Computed values

Within GGA-PBE, EuAl3Ga (I4mm) is found to have a ΔEf of -0.37 eV/atom. Within DFT-LDA, Ga3In3Sb2As4 (#8) is found to have a ΔEf of -0.18 eV/atom. orthorhombic tridymite (SiO2) (#20) was studied in PBE+D3(BJ) (remark: doubtful: it includes the strain energy of another functional's geometry), where its ΔEf equals -2.81 eV/atom. Experimentally, SiO2 (alpha quartz, P3121) has a formation enthalpy of -910.94 kJ/mol. Within GGA-PBEsol, a sheet of VReS4 is found to have a ΔEf of -0.90 eV/atom. Within DFT-LDA, CrVF6 (#148) (remark: doubtful: it includes the strain energy of another functional's geometry) is found to have a ΔEf of -2.86 eV/atom. Within GGA-PBEsol, WMoNbTaAs8 (#8) is found to have a ΔEf of -0.38 eV/atom. Within r2SCAN meta-GGA, a 2D sheet of CdMgCl4 (#12) (1L) (remark: doubtful: it includes the strain energy of another functional's geometry) is found to have a ΔEf of -1.73 eV/atom. Within r2SCAN meta-GGA, GeSb2Te4 (#166) (remark: doubtful: it includes the strain energy of another functional's geometry) is found to have a ΔEf of 0.05 eV/atom. Experiment gives it a formation enthalpy of -79.14 kJ/mol (layered tetradymite-like, 298 K, silver-saturated, extrapolated from 455-505 K, EMF of galvanic cells). ZrHfGeSiO8 (#82) was studied in LAK (remark: doubtful: it includes the strain energy of another functional's geometry), where its ΔEf equals -3.17 eV/atom. Zn2HgCdS4 (#6) was studied in revTPSS (remark: doubtful: it includes the strain energy of another functional's geometry), where its ΔEf equals -0.49 eV/atom. Within PET-OMat-S (machine-learned potential), Sc2YN3 (#12) is found to have a ΔEf of -1.86 eV/atom. Hf3ZrO4S2Te2 (P1) was studied in DFT-LDA, where its ΔEf equals -2.51 eV/atom. CuAl (#187) was studied in GGA-PBEsol, where its ΔEf equals -0.13 eV/atom. In the lab, CuAl (η2, C2/m) shows a formation enthalpy of -39.9 kJ/mol. Within MACE-MPA-0 (machine-learned potential), Ru4RhCoAl6 (P4mm) is found to have a ΔEf of -0.75 eV/atom. Within GGA-PBEsol, Zr4HfN5 (#166) is found to have a ΔEf of -1.98 eV/atom. Within MACE-MPA-0 (machine-learned potential), CoFeB2 (#38) is found to have a ΔEf of -0.35 eV/atom. Al4Ba (#139) was studied in GGA-PBEsol (remark: doubtful: it includes the strain energy of another functional's geometry), where its ΔEf equals -0.28 eV/atom. Experimentally, Al4Ba (I4/mmm) has a formation enthalpy of -28 kcal/mol (298 K). Within PBE+D3(BJ), a 2D sheet of HgSO4 (#31) (1L) is found to have a ΔEf of -0.98 eV/atom. Within MACE-MPA-0+D3(BJ) (machine-learned potential), YAlO3 (#156) (remark: doubtful: it relaxed to a cell whose proportions differ from the given one's by over 8%) is found to have a ΔEf of -3.22 eV/atom. Experiment gives YAlO3 (perovskite, Pnma) a formation enthalpy of -1813.4 kJ/mol (298 K). Al2In2AsSb3 (Cmm2) was studied in GGA-PBE (remark: doubtful: it includes the strain energy of another functional's geometry), where its ΔEf equals -0.17 eV/atom. Within MACE-MPA-0 (machine-learned potential), Zr6C5N (#162) is found to have a ΔEf of -0.91 eV/atom. Ti3GeO8 (#12) was studied in GGA-PBE (remark: doubtful: it includes the strain energy of another functional's geometry), where its ΔEf equals -2.64 eV/atom. Within GGA-PBE, Mg3Cd3S4Se2 (#156) is found to have a ΔEf of -0.99 eV/atom. AlGaP2 (P3m1) was studied in GGA-PBEsol (remark: doubtful: it includes the strain energy of another functional's geometry), where its ΔEf equals -0.47 eV/atom. Within PET-OMat-S (machine-learned potential), a sheet of HfZrSe3Te (P21/m) (1 layer) (remark: doubtful: it includes the strain energy of another functional's geometry) is found to have a ΔEf of -1.22 eV/atom. Within PBE+D3(BJ), a 2D sheet of MoW2S6 (#8) (1L) is found to have a ΔEf of -0.88 eV/atom. MnP-type NiSi (Pnma) was studied in r2SCAN meta-GGA (remark: doubtful: it includes the strain energy of another functional's geometry), where its ΔEf equals -0.46 eV/atom. Experiment gives NiSi (Pnma) a formation enthalpy of -86.3 kJ/mol, or -0.447 eV/atom. Within GGA-PBE, A15 SnV3 is found to have a ΔEf of -0.07 eV/atom. Experiment gives SnV3 (Pm-3n) a formation enthalpy of -66.9 kJ/mol (cubic, 298 K). In5GaAsSb5 (Cm) was studied in LAK (remark: doubtful: it includes the strain energy of another functional's geometry), where its ΔEf equals -0.30 eV/atom. Within PET-OMat-S (machine-learned potential), Zr2Ti2C3N (R3m) is found to have a ΔEf of -1.10 eV/atom. Within GGA-PBEsol, TaTiC2 (#166) is found to have a ΔEf of -0.84 eV/atom. Al3Ga3Pd4La2 (#191) was studied in GGA-PBE (remark: doubtful: it includes the strain energy of another functional's geometry), where its ΔEf equals -0.79 eV/atom.